Simulation summary

Crystal; Space group; Case; Functional; Computed electronic band gap [eV]; experimental value
LiGeSbSe3; P3m1, No. 156; -; HSE06; 0.96; -
magnesium arsenide MgAs2; C2/m, No. 12; -; r²SCAN+rVV10; 0.00; -
Ca2Al2SiO7; P-421m; -; HSE06; 6.09; optical gap = 5.74 eV (tetragonal, powder, host absorption edge, undoped, diffuse reflectance)
AgZnInTe3; Cm; -; r2SCAN; 0.53; -
thallium copper zirconium sulfide TlCuZrS3; Cmcm, No. 63; -; HSE06; 1.55; -
Cd4SiS6; Cc, No. 9; -; HSE06; 2.58; band gap = 2.75 eV (monoclinic)
copper cadmium indium sulfide CuCd2InS4; I-42m, No. 121; -; DD-r²SCANH with spin-orbit coupling; 1.54; -
barium vanadium oxide Ba2V5O9; P4/mmm, No. 123; -; PBEsol; 0.00; -
MgAl2O4 spinel; Fd-3m, No. 227; -; DD-RSH-CAM; 9.32; -
AgSbBr4; C2/c, No. 15; -; HSE06; 2.77; -
strontium zinc sulfide Sr2ZnS3; Pnma, No. 62; -; DD-r²SCANH with spin-orbit coupling; 4.03; -
copper nickel oxide CuNi2O4; I4_1/amd, No. 141; -; r2SCAN; 0.00; -
Mg3SeS2; P-3m1, No. 164; -; HSE06; 2.95; -
BiSb3Se6; R3m, No. 160; -; HSE06+D3; 0.19; -
Cs12PdIr3F28; Immm; -; HSE06; 2.19; -
Cs24Cr7O25(SeO3); P1, No. 1; -; HSE06; 2.51; -
Rh2O3(II)-type In2O3; -; -; HSE06; 2.48; In2O3 (Ia-3): band gap = 2.7 eV (300 K, indirect)
titanium nitride Ti3N; R-3c, No. 167; -; r²SCAN+rVV10; 0.00; -
MgZrO3; R3c; start: r²SCAN; GW (G₀W₀@r²SCAN); 7.21; -
Rb-Ag-Al compound RbAg3Al2; Cmcm, No. 63; -; r2SCAN; 0.00; -
lead zinc titanium oxide Pb7ZnTi8O24; Pm-3m, No. 221; -; HSE06; 2.38; -
magnesium cadmium zinc sulfide MgCdZn2S4; I-4, No. 82; -; G0W0 with spin-orbit coupling; 3.70; -
MgH2Se2O8; P2_1/c, No. 14; -; HSE06; 5.79; -
lithium tantalum oxide Li2Ta4O11; R-3c, No. 167; -; HSE06; 5.04; -
Zr2N2S; P-3m1; -; HSE06; 1.43; Zr2N2S (P63/mmc): optical gap = 2.9 eV (film, nanostructure, 99 nm, ellipsometry)
magnesium zinc sulfide Mg3ZnS4; Pmn2_1, No. 31; -; HSE06; 4.29; -
strontium scandium oxide Sr3Sc4O9; R3, No. 146; -; HSEsol; 5.11; -
Cd2GeSiP4; I-4, No. 82; -; DD-RSH-CAM with spin-orbit coupling; 2.09; -
strontium hafnium oxide Sr3HfO5; I4/mcm, No. 140; -; r²SCANh; 3.93; -
zirconium telluride ZrTe4; P4/mcc, No. 124; -; HSE06; 0.00; -
Li2SrGeSe4; I-42m, No. 121; -; HSE06+D3; 2.13; -
InVO4-III; -; -; HSE06; 4.71; -